## NiMn2F6 in P-1, triclinic
r²SCAN+U results
net magnetic moment μ: 0.89 Bohr magnetons per atom

## Sr3Ni2O6 in I4/mmm, tetragonal
r²SCAN+U results
D_calc: 5.43 g cm⁻³
total DOS at the Fermi energy: 0.28 per eV per atom

## Ca2SBr2 in P-3m1
HSE06 hybrid DFT results
calculated minimum direct energy gap: 5.30 eV

## Hf7O8N4 in P1, triclinic
r²SCAN+rVV10 results
V/N: 11.8 Å^3/atom

## V11FeB8 in P2/m, monoclinic
r2SCAN meta-GGA results
D_calc: 6.03 g cm⁻³
energy above the lowest-energy combination of other phases: 17 meV atom⁻¹
cohesion energy: 6.04 eV atom⁻¹
total DOS at the Fermi energy: 0.36 per eV per atom

## LiCa2SiN3 in C2/m
HSE06 hybrid DFT results
V/N: 12.5 Å^3/atom

## SrAl2S4 in Cccm
r2SCAN meta-GGA results
calculated electronic band gap: 4.36 eV

## Ca5Au3 in I4/mcm, tetragonal
DFT (PBE) results
V/N: 28.3 Å^3/atom
experiment: volume = 27.83 Å³/atom (diffraction)